Computed values

MEAM (force field) gives ZrCu (P4/nmm) a volume of 17 Å³ per atom.
LDA gives CdTe a volume of 33 Å³ per atom. In experiments on CdTe (F-43m), the volume is 34.01 Å³/atom (diffraction).
EAM (force field) gives Al (at 2.5 GPa) a volume of 16 Å³ per atom. As measured, Al (Fm-3m) at ambient pressure has a volume of 16.60 Å³/atom (diffraction).
PET-MAD-S 1.6 (machine-learned potential) predicts that cubic BP (at 6 GPa) has a volume of 11 Å³ per atom. In the lab, BP (F-43m) at ambient pressure shows a volume of 11.68 Å³/atom (diffraction).
PBE predicts that B1 YS (at 1.5 GPa) has a volume of 21 Å³ per atom. Experimentally, YS (Fm-3m) at ambient pressure has a volume of 20.65 Å³/atom (diffraction).
SCAN predicts that GaAs has a volume of 23 Å³ per atom. As measured, it has a volume of 22.59 Å³/atom (diffraction).
PBEsol predicts that rocksalt CaSe (Fm-3m, #225) (at 4 GPa) has a volume of 24 Å³ per atom.
PBEsol gives Ca2SeS (P4/mmm, #123) a volume of 24 Å³ per atom.
PBEsol predicts that BeTe (F-43m, #216) has a volume of 22 Å³ per atom.
PBE gives fcc La (Fm-3m) a volume of 38 Å³ per atom. As measured, it has a volume of 37.13 Å³/atom (diffraction).
r2SCAN gives vacancy-ordered double perovskite Rb2SnCl6 (Fm-3m, #225) (at 0.5 GPa) a volume of 28 Å³ per atom. When Rb2SnCl6 (Fm-3m) at ambient pressure is measured, the volume is 28.94 Å³/atom (diffraction).
r2SCAN+rVV10 gives KCl a volume of 30 Å³ per atom. As measured, KCl (Fm-3m) has a volume of 31.15 Å³/atom (diffraction).
LDA gives pyrite-type PtP2 (Pa-3, #205) a volume of 15 Å³ per atom. Experiment gives it a volume of 15.40 Å³/atom (diffraction).
r2SCAN gives YB6 (Pm-3m, #221) a volume of 10 Å³ per atom.
PET-OMAD-S (machine-learned potential) gives delafossite CuInO2 (at 9 GPa) a volume of 13 Å³ per atom. As measured, CuInO2 (R-3m) at ambient pressure has a volume of 13.60 Å³/atom (diffraction).
GFN1-xTB (tight binding) predicts that InGaAlP3 (P3m1, #156) (+0.8% uniaxial strain along [0001]) has a volume of 23 Å³ per atom.
r2SCAN predicts that rock-salt HfN (Fm-3m) has a volume of 12 Å³ per atom. Experimentally, it has a volume of 11.53 Å³/atom (diffraction).
PW91 predicts that Mg2Si (Fm-3m) (-3% uniaxial strain along [001]) has a volume of 21 Å³ per atom. Experimentally, unstrained Mg2Si (Fm-3m) has a volume of 21.22 Å³/atom (diffraction).
r2SCAN gives YScAlN3 (P3m1, #156) (-2% biaxial strain in the (0001) plane) a volume of 11 Å³ per atom.
PET-OMAD-S (machine-learned potential) predicts that Sc3BSn (Pm-3m, #221) has a volume of 19 Å³ per atom. In the lab, it shows a volume of 19.10 Å³/atom (diffraction).
Stillinger-Weber (force field) gives wurtzite ZnS (P63mc) (at 10 GPa) a volume of 18 Å³ per atom. As measured, ZnS (P63mc) at ambient pressure has a volume of 19.81 Å³/atom (diffraction).
LDA predicts that K4CdAs2 (R-3m) has a volume of 35 Å³ per atom. Measurements on it find a volume of 38.42 Å³/atom (diffraction).
PBEsol predicts that KNaH2 (P4/mmm, #123) has a volume of 18 Å³ per atom.
PBEsol predicts that CaF2 (Fm-3m, #225) (remark: doubtful) has a volume of 13 Å³ per atom. Experiment gives it a volume of 13.59 Å³/atom (diffraction).
r2SCAN gives CaAl6 (Pm-3m) a volume of 33 Å³ per atom.
r2SCAN gives BaCu2As2 (I4/mmm, #139) a volume of 21 Å³ per atom.
PBEsol predicts that beta-Li3N (-1.5% uniaxial strain along [1-100]) has a volume of 8 Å³ per atom. Experimentally, unstrained Li3N (P6/mmm) has a volume of 11.36 Å³/atom (diffraction).
r2SCAN gives D022 TaAl3 (I4/mmm, #139) a volume of 16 Å³ per atom. Measurements on it find a volume of 15.75 Å³/atom (293 K, diffraction).
optB88-vdW gives c-BAs (+0.8% biaxial strain in the (111) plane) a volume of 14 Å³ per atom. As measured, unstrained BAs (F-43m) has a volume of 13.63 Å³/atom (diffraction).
PET-OMAD-S (machine-learned potential) gives Si4GeC3 (P-43m, #215) a volume of 13 Å³ per atom.
PBE predicts that cubic SrF2 (Fm-3m, #225) has a volume of 17 Å³ per atom. Experiment gives it a volume of 15.54 Å³/atom (diffraction).
PET-OMat-S+D3(BJ) (machine-learned potential) gives ZnSe a volume of 23 Å³ per atom. Experiment gives ZnSe (F-43m) a volume of 22.55 Å³/atom (diffraction).